First-principles data

According to PBEsol, monoclinic In2TiAlSbAs3 in Cm, monoclinic has an avg. NN distance at the Ti site (4 neighbors) of 2.555 angstrom. At the HSEsol level, trigonal ordered In0.5Ga0.5N in P3m1, trigonal (on the lattice of InAlN2) shows a calculated minimum vertical band gap of 1.541 eV. As measured, In0.5Ga0.5N (alloy, wurtzite, P63mc) has a band gap of 1.75 eV (film, 295 K, optical absorption).